HLE17 gives CdSnS3 (space group R-3) a directionally averaged hole effective mass (harmonic mean) of 0.993 m_e.

PBEsol+DMFT gives Cu2Co2PtNi (space group P4/mmm) a largest paramagnetic-state d-shell local moment at long times of 1.481 μ_B, a largest unscreened (instantaneous) d-shell local moment of 1.824 μ_B and a quasi-particle mass in units of the bare band mass of 4.590.

HSE06 hybrid DFT gives CsInCdBr6 (space group P312) a calculated energy band gap of 3.91 eV.

BEEF-vdW gives CsRbK₂I₄ (space group P2/m) a minimum optical phonon frequency ω_min at the Γ point (imaginary modes negative) of 25.52 cm⁻¹.

rVV10 gives InGaS₃ (space group Cmc2₁) (-3% [100] uniaxial strain, lateral dimensions fixed) (remark: without LO-TO splitting) a maximum zone-center phonon frequency (no LO-TO splitting) of 367 cm⁻¹.

HSE06 hybrid DFT predicts that Al₄PAsSb₂ (space group R3m) (+2.4% [11̄00]/[112̄0] shear strain) (remark: without LO-TO splitting) has a maximum zone-center phonon frequency (no LO-TO splitting) of 428 cm⁻¹.

optB88-vdW predicts that ZrSnBr₈ (space group P2) has an E_f of -1.32 eV/atom.

MS0 gives InGa5P4As2 (space group P3m1) a directionally averaged hole effective mass (harmonic mean) of 0.244 m_e.

r2SCAN meta-GGA gives ordered GaP₀.₅As₀.₅ (space group C2/m) a minimum optical phonon frequency ω_min at the Γ point (imaginary modes negative) of 61.98 cm⁻¹, a mean κ_lat (T = 300 K) of 26.58 W m-1 K-1 and a κ_l,avg (300 K, no isotope scattering) of 27.15 W m-1 K-1. When GaP0.5As0.5 (alloy, F-43m) is measured, the thermal conductivity is 0.14 W/(cm K), or 14 W/(m K) (polycrystal, 273 K, Te-, Se- or Si-doped, n = 2-4e18 cm-3).

HSEsol predicts that WTiZrSnS8 (space group P-1) has a volume of 21.3 Å³ per atom.

r2SCAN+D3(BJ) gives PtNiSe4 (space group C2/m) a density of 8.155 g/cm^3, a ⟨d_NN⟩ of 2.417 Å, an a of 11.85 Å, a unit-cell parameter b of 3.656 Å, a cell parameter along the c axis of 6.305 Å and a conventional unit cell angle β of 121.8 deg.

HSE06 hybrid DFT gives NaBiF₄ (space group P4/mmm) an E_f of -2.62 eV/atom.

PET-OMat-S+D3(BJ) (machine-learned potential) gives GeAsSe (space group Pnna) a volume of 25.3 Å³ per atom. Measurements on it find a volume of 24.94 Å³/atom (diffraction).

optPBE-vdW gives NbPt₂Se₄Te₂ (space group C2/m) (lattice parameters set to VPt₂Se₄Te₂ values) a density of states N(E) averaged over approximately E_F ± 0.2 eV of 0.812 states/eV per atom.

rev-vdW-DF2 gives NbZnI₄ (space group C2/m) (remark: doubtful: it includes the strain energy of another functional's geometry) an E_f of -0.62 eV/atom.

PBE0-1/3 gives Hg₂SnGeP₄ (space group I4̄) a calculated direct gap E_g,dir of 1.831 eV.

r2SCAN meta-GGA gives Ti₄N₂PSe (space group P6̄m2) an E_f of -1.56 eV/atom.

HSE06 hybrid DFT predicts that Ga₃Al₂BAs₆ (space group P3m1) (+1.6% equibiaxial strain in (0001)) has an a of 3.984 Å, a cell parameter along the c axis of 19.16 Å, a density of 4.564 g/cm^3, a ⟨d_NN⟩ of 2.377 Å, a minimum first-shell distance around As of 2.060 Å and a first-shell As bond distance (max.) of 2.467 Å.

r2SCAN+SOC gives Ba5In (space group P4/mmm) an E_f of -0.17 eV/atom.

DFT-LDA predicts that CsKBiF₆ (space group P3m1) has a volume of 16.5 Å³ per atom.

MACE-MPA-0+D3(BJ) (machine-learned potential) predicts that Ga₃BP₄ (space group P4̄m2) (+0.75% equibiaxial strain in (001)) (remark: without LO-TO splitting) has a maximum zone-center phonon frequency (no LO-TO splitting) of 511 cm⁻¹.

r2SCAN meta-GGA predicts that Zr3NiO (space group Cmcm) (+2% biaxial strain in the (001) plane, other dimensions held) has a minimum optical phonon frequency ω_min at the Γ point (imaginary modes negative) of 84.25 cm⁻¹.

DFT (PBEsol) gives Sr2AlNbO6 (space group I4/m) (-2.4% uniaxial strain along [110]) a strain energy of 5.608 meV atom⁻¹ and a longitudinal stress in uniaxial tension (+) or compression (−) of -6.548 GPa.

HSE06 hybrid DFT gives Al₄CO₄ (space group Cmc2₁) (+1% equibiaxial strain in (001)) a calculated direct gap E_g,dir of 5.262 eV.

DFT (PBEsol) gives SrBiSe₃ (space group C2/m) a speed of sound (shear waves, polycrystal) of 1.474 km s⁻¹ and a Debye temperature Θ_D from the average sound velocity of 155.7 K.

DFT (PBEsol) predicts that AuSiAs (space group R3m) (ε_[112̄0] = +1.5%, uniaxial) has a strain energy of 1.414 meV atom⁻¹ and a longitudinal stress in uniaxial tension (+) or compression (−) of 1.346 GPa.

r2SCAN meta-GGA predicts that NaAg₃ZrS₄ (space group P4̄3m) has an electron effective mass m* of 0.35 m_e.

DFT (PBEsol) gives ordered GaP₀.₇₅As₀.₂₅ (space group P3m1) (+0.5% equibiaxial strain in (112̄0)) a volume of 20.9 Å³ per atom.

WC gives Na₂BaS₂ (space group I4/mmm) (remark: without LO-TO splitting) a maximum zone-center phonon frequency (no LO-TO splitting) of 253 cm⁻¹.

DFT (PBEsol) predicts that HfPtS₄ (space group P3̄m1) (-2% equibiaxial strain in (0001)) has a calculated direct gap E_g,dir of 1.330 eV.

DFT-LDA gives MgZn₄SSe₄ (space group I4̄m2) (ε_[001] = -1%, uniaxial) a calculated energy band gap of 1.72 eV.

MACE-MPA-0 (machine-learned potential) gives ordered Al₀.₅In₀.₅S (space group R3̄m) (remark: without LO-TO splitting) a maximum zone-center phonon frequency (no LO-TO splitting) of 360 cm⁻¹.